{"formula": "ScPb₂TaO₆ (scandium lead tantalum oxide)", "sg": "Amm2, orthorhombic", "observed": "ScPb2TaO6 (Fm-3m): highest zone-centre phonon 823 cm⁻¹ (single crystal, Raman scattering)", "xc": "PET-MAD-S 1.6+D3(BJ) (machine-learned potential)", "remark": "without LO-TO splitting", "highest optical phonon frequency at Γ [1/cm]": 747}